First-principles data

According to r2SCAN, KPdH2 in P4/mmm has a net magnetic moment μ of 0.00 μB per atom.
At the r2SCAN level, Ce3V2N7 in I4/mmm, No. 139 shows a ρ_calc of 7.20 g/cc, an E_hull (compound itself excluded from the hull) of 57 meV atom⁻¹, a cohesive energy of the solid of 5.96 eV/atom and an electronic density of states at the Fermi level N(EF) of 0.29 per eV per atom.
According to r2SCAN, Ti2NbPb in P42/mmc, No. 131 has a net magnetic moment μ of 0.53 μB per atom.
According to r2SCAN+rVV10, wurtzite manganese(II) telluride has a calculated bandgap energy of 1.94 eV. In the lab, MnTe (P63mc) shows a band gap of 2.5 eV (film, 100 nm, Tauc plot from transmittance and reflectance).
According to GW (G0W0 from r2SCAN), Ba5SrO2(CO4)2 in C2, No. 5 has a calculated bandgap energy of 6.12 eV.
At the PBE level, FeCoGa in P63/mmc shows a ρ_calc of 8.41 g/cc, an E_hull (compound itself excluded from the hull) of 89 meV atom⁻¹, a cohesive energy of the solid of 4.31 eV/atom and an electronic density of states at the Fermi level N(EF) of 0.67 per eV per atom.
According to r2SCAN, manganese arsenide in P63/mmc, No. 194 has a cell volume per atom of 17.9 Å³ per atom. In experiments on MnAs (Pnma), the volume is 16.73 Å³/atom (diffraction).
At the r2SCAN level, CsInF3 in Fm-3m shows a cell volume per atom of 20.7 Å³ per atom.
According to r2SCAN, La4Au3Zn4Si3 in Amm2 has an E_hull (compound itself excluded from the hull) of 30 meV atom⁻¹, a cohesive energy of the solid of 3.99 eV/atom and an electronic density of states at the Fermi level N(EF) of 0.53 per eV per atom.
At the r2SCAN+U level, Ba6Cr5SiO16 in Pmn21, No. 31 shows a net magnetic moment μ of 0.00 μB per atom.
According to HSE06+D3, Tl5Lu3Y2O10 in C2/m, No. 12 has a cell volume per atom of 16.3 Å³ per atom.
At the HSE06 level, lithium arsenide in P63/mmc, No. 194 shows a calculated smallest direct gap of 2.50 eV.
At the PBE level, NiB3P5 in Pmma, No. 51 shows a rigidity modulus of 109 GPa and a Young's modulus of elasticity of 262 GPa.
At the r2SCAN+U level, Ca2NiWO6 in R3 shows a calculated smallest direct gap of 3.48 eV.
According to r2SCAN, CaPtAl2 in Cmcm, No. 63 has a ρ_calc of 6.01 g/cc, an E_hull (compound itself excluded from the hull) of -35 meV atom⁻¹, a cohesive energy of the solid of 4.67 eV/atom and an electronic density of states at the Fermi level N(EF) of 0.38 per eV per atom.
According to r2SCAN, Ba3Al4O9 in C2 has a net magnetic moment μ of 0.00 μB per atom.
According to PBE, antifluorite Na2Se in Fm-3m has a ρ_calc of 2.58 g/cc, an E_hull (compound itself excluded from the hull) of -216 meV atom⁻¹ and a cohesive energy of the solid of 2.67 eV/atom. When Na2Se (Fm-3m) is measured, the density is 2.625 g/cm³ (C1) and the cohesive energy is 2.72 eV per atom (heats of formation).
At the r2SCAN+rVV10 level, (AsCl3)(AsOCl3) in P-1, No. 2 shows a ρ_calc of 2.71 g/cc, an E_hull (compound itself excluded from the hull) of 14 meV atom⁻¹ and a cohesive energy of the solid of 2.73 eV/atom.
According to r2SCAN, KZr2AsTe2 in P63/mmc, No. 194 has a bulk modulus B of 55 GPa.
At the HSE06 level, Th(SeO3)F2 in P-1, No. 2 shows a calculated bandgap energy of 5.80 eV.
At the r2SCAN+U level, Ca2CuUO6 in P2/m, No. 10 shows a largest local moment of 0.47 μB, a saturation magnetisation μ_0M_s of 0.00 T and a ferromagnetic stabilization energy relative to the lowest competing magnetic order of -35 meV per magnetic atom.
According to r2SCAN, NaTlMnI4 in I-4, No. 82 has a ρ_calc of 3.91 g/cc, an E_hull (compound itself excluded from the hull) of 73 meV atom⁻¹ and a cohesive energy of the solid of 2.55 eV/atom.
According to r2SCAN, CaUN2 in R-3m has a ρ_calc of 8.32 g/cc, an E_hull (compound itself excluded from the hull) of 47 meV atom⁻¹, a cohesive energy of the solid of 5.80 eV/atom and an electronic density of states at the Fermi level N(EF) of 0.43 per eV per atom.
According to r2SCAN, CrFeAs in F-43m, No. 216 has a largest local moment of 3.05 μB, a saturation magnetisation μ_0M_s of 0.26 T and an absolute DOS spin polarization at EF of 93 %. As measured, CrFeAs (P-62m) has an ordered moment of 1.11 μB (single crystal, for Cr, 2.5 K, single-crystal neutron diffraction).